DFT results

hexagonal La2O3 (P-3m1), V substituting for La, 1 in 18; DFT-PBEsol; calculated maximum bandgap in the neighbourhood of the Fermi energy: 2.761 eV; calculated HOMO-LUMO gap: 0.648 eV; vs expt.: undoped La2O3 (P-3m1): band gap = 5.4 eV (single crystal, optical absorption edge)